Crystal & Symmetry & System & Theory & Remark & Result & measured \\
\hline
PuZn$_2$ & Fd$\bar{3}$m & - & HSE06 & - & volume 19.6 Å³/atom & volume 19.47 Å³/atom (diffraction) \\
Br & Fmmm & - & HSE06+D3 & - & theoretical smallest direct gap 1.802 eV & - \\
Pd$_4$Al & I4/m & - & PET-OMat-S (machine-learned potential) & - & formation energy -0.52 eV/atom & - \\
HfPdSb & P$\bar{6}$2m & under biaxial strain of -0.5% in the (0001) plane & PBEsol & - & volume 18.9 Å³/atom & - \\
AgAlS$_2$ & Pna2$_1$ & -1.5% uniaxial strain parallel to [001] & PBEsol & - & hole mass (harmonic mean over directions) 0.815 m_e; energy relative to the unstrained cell 1.293 meV/atom; uniaxial stress, positive in tension -1.309 GPa & - \\
CoIn$_3$Ni$_4$ & P4/mmm & - & r2SCAN & - & formation energy -0.05 eV/atom & - \\
LaRuAl & C2/m & - & HSE06 & - & volume 22.0 Å³/atom & - \\
Y$_3$O$_4$Br & P4/mmm & - & rSCAN & - & theoretical smallest direct gap 2.654 eV & - \\
Sn$_4$GeS$_4$Se$_6$ & P3m1 & +3.6% uniaxial strain parallel to [0001] & HSE06+D3 & - & volume 25.4 Å³/atom & - \\
Gd2CN2O2 & P-3m1 & +0.75% biaxial strain in the (0001) plane & PBEsol & - & net magnetic moment 2.00 μB/atom & - \\
calcium manganese chloride (CaMnCl₆) & R3̄, no. 148 & - & SCAN & - & largest spin moment on one atom 2.845 μB & - \\
Ruddlesden–Popper Sr$_4$Ti$_3$O$_{10}$ & - & [110], [001] shear strain component = +1.5% & HSE06 & - & mean distance to the nearest neighbour 2.099 Å; shortest distance from Ti to its first shell of neighbours 1.935 Å; longest distance from Ti to its first shell of neighbours 1.987 Å & - \\
ScAuHg & P4/mmm & fixed ScAuAg cell & r2SCAN & - & elastic constant C33 213.3 GPa; elastic constant C44 55.55 GPa; Poisson's ratio (Hill average) 0.375 & - \\
Rb$_2$K$_2$Zn$_2$SiGe & Cm & Cm configuration, 67% heteroatomic pairs & HSE12s & - & theoretical band gap 0.71 eV & - \\
D019 WIr3 & P63/mmc & - & HSE06 & - & theoretical band gap 0.00 eV & - \\
Ag$_7$Au & C2/m & fixed Ag$_7$Cu cell & HSE06 & - & density of states within about 0.2 eV of the Fermi level 0.205 states/eV per atom & - \\
Ag$_2$ZnSiO$_4$ & Pc & under biaxial strain of +1% in the (010) plane & PBEsol & - & energy relative to the unstrained cell 1.165 meV/atom; mean in-plane stress, positive in tension 1.590 GPa & - \\
V$_2$Rh$_3$Pt & Cmmm & - & PBEsol & - & formation energy -0.43 eV/atom & - \\
SrCd2InGe & I4mm & - & PBEsol & - & volume 24.6 Å³/atom & - \\
Cs$_2$TaBr$_6$ & P$\bar{3}$m1 & - & r2SCAN & - & density of states within about 0.2 eV of the Fermi level 1.130 states/eV per atom & - \\
UNi$_4$In & F$\bar{4}$3m & - & r2SCAN & doubtful & volume 14.3 Å³/atom & - \\
2H-WS$_2$ & - & [1$\bar{1}$00], [0001] shear strain component = +2.4% & rVV10 & - & energy relative to the unstrained cell 0.473 meV/atom; shear stress 0.332 GPa & - \\
V$_2$Ru$_3$ & I4/mmm & - & OFR2 & doubtful: it includes the strain energy of another functional's geometry & formation energy -0.19 eV/atom & - \\
Y$_3$Au & Cmcm & - & PBEsol & - & formation energy -0.44 eV/atom & - \\